compound & symmetry & system & method & remark & result & experiment \\
\hline
Fe$_3$Ge & Pm$\bar{3}$m & - & LDA (VWN) & - & density of states within about 0.4 eV of the Fermi level 1.048 states/eV per atom; spin polarisation near the Fermi level -52.06 %; largest spin moment on one atom 2.047 μB & ordered moment = 2.2 μB (for Fe, magnetization and Mossbauer spectroscopy) \\
Fe$_{12}$B$_5$Si & Immm & neutral missing Fe atom ($\mathrm{v_{Fe}}$) (3-fold site), 36-atom cell & DFT-HSE06 & - & density of states within about 0.4 eV of the Fermi level 0.297 states/eV per atom; spin polarisation near the Fermi level -23.11 %; net spin moment of the cell 61 μB; largest spin moment on one atom 3.002 μB & - \\
Ba$_3$Sc$_2$NbO$_9$ & P$\bar{3}$m1 & - & TM & - & density of states within about 0.4 eV of the Fermi level 0.550 states/eV per atom & - \\
Pt3NiAl5 & P3m1 & Ga substituting for Al (site 4 of 5), 1 in 20 & DFT-r2SCAN & - & density of states within about 0.4 eV of the Fermi level 0.505 states/eV per atom & - \\
AgCu$_2$I$_4$ & P$\bar{4}$2m & - & DFT-HSE06 & - & density of states within about 0.4 eV of the Fermi level 0.632 states/eV per atom & - \\
ZrNbAl$_4$ & F$\bar{4}$3m & Zr-site Sc ($\mathrm{Sc_{Zr}}$), 1 in 4 & r2SCAN+SOC & - & density of states within about 0.4 eV of the Fermi level 0.358 states/eV per atom & - \\
Y$_3$Au$_4$Si$_4$ & Immm & - & AM05 & - & density of states within about 0.4 eV of the Fermi level 0.373 states/eV per atom & - \\
hP12-WB$_2$ & P6$_3$/mmc & B-site Ga ($\mathrm{Ga_{B}}$) (site 1 of 3), 3.12% Ga & r2SCAN+SOC & - & density of states within about 0.4 eV of the Fermi level 0.266 states/eV per atom & - \\
Pd$_2$AuAl & P4/mmm & Pd-site Cd ($\mathrm{Cd_{Pd}}$), 1 in 16 & DFT-HSE06 & - & density of states within about 0.4 eV of the Fermi level 0.262 states/eV per atom & - \\
HgInCl & I4/mmm & Hg-site Zn ($\mathrm{Zn_{Hg}}$), 25% Zn & rMGGAC & doubtful: the k-mesh, or the interpolation on it, may be too coarse & density of states within about 0.4 eV of the Fermi level 0.133 states/eV per atom & - \\
Ru2IrNiAl4 & No. 166 & neutral antisite Ir on the Al sublattice (IrAl) (8-fold site), 32-atom cell & DFT-PBEsol & - & density of states within about 0.4 eV of the Fermi level 0.365 states/eV per atom & - \\
SrRh$_6$SbAs$_3$ & P$\bar{6}$m2 & neutral Sb on the Rh site ($\mathrm{Sb_{Rh}}$) (11-fold site), 33-atom cell & DFT-PBEsol & - & density of states within about 0.4 eV of the Fermi level 0.510 states/eV per atom & - \\